Simulation summary

C2H8FN4O4P (Cc, No. 9), at 3 GPa; rVV10; lowest Γ-point phonon frequency excluding acoustic modes (imaginary reported as negative) 35.30 cm^-1
GaIrTiSr (F-43m, No. 216); r²SCAN0; calculated energy band gap 1.8 eV
Ag5Ta (C2/m, No. 12); r2SCAN; E_f 0.2 eV atom⁻¹
N-Nb2O5 (C2/m), -3.6% biaxial strain in the (001) plane; r2SCAN (remark: doubtful: the cell isn't fully relaxed); conduction-band effective mass 0.89 m_0; vs lab value: Nb2O5 (α): electron mass 4 m_e (oxygen-deficient, n-type, Seebeck effect)
AgBa2SbO6 (I4/m, No. 87), +1.2% uniaxial strain along [001]; SCAN0; calculated energy band gap 3.1 eV
Mo5Ti3 (Im-3m, No. 229); PBEsol; lowest Γ-point phonon frequency excluding acoustic modes (imaginary reported as negative) 164.1 cm^-1
GaAlS2Te (Pmm2, No. 25), +4.5% shear strain between [100] and [001]; r²SCAN+rVV10; calculated smallest direct gap 2.718 eV
Rh13Cr3 (Amm2, No. 38), at 4 GPa; r2SCAN (remark: doubtful); volume per atom 13 A^3/atom
Hg5CdS5Se (P3m1, No. 156); vdW-DF3-opt2; E_f -0.3 eV atom⁻¹
rock-salt zirconium nitride; r2SCAN; volume per atom 12 A^3/atom; vs lab value: volume 11.99 Å³/atom (diffraction)
ZrTe2 (zirconium ditelluride) (R-3m, No. 166); rev-vdW-DF2; volume per atom 30 A^3/atom
RhMo3 (Pm-3n, No. 223); SCAN+rVV10; D(E) averaged from about 0.2 eV below to about 0.2 eV above EF 1.217 states/eV per atom
Pb2ZnBeAs4 (I-42m, No. 121), on the lattice of BeZnSn2As4; PBEsol+D3; D(E) averaged from about 0.2 eV below to about 0.2 eV above EF 0.071 states/eV per atom
Gd2CN2O2 (P-3m1, No. 164), -1.6% biaxial strain in the (0001) plane; PBEsol; maximum local spin moment 6.778 μB; energy relative to the unstrained structure 5.139 meV/atom; average of the two in-plane principal stresses (tension taken as positive) -3.480 GPa
Ga2Al2NP3 (P3m1); r2SCAN; lattice parameter along the a axis 3.673 Å; c-axis lattice parameter 12.15 Å; density 3.514 g/cm3; mean nearest-neighbor separation 2.198 Å
IrCo2Pd2 (P4/n); PBEsol+DMFT; long-time d-shell moment in the paramagnet (maximum over sites) 0.970 μB; maximum equal-time d-shell moment 1.715 μB; mass enhancement factor 2.158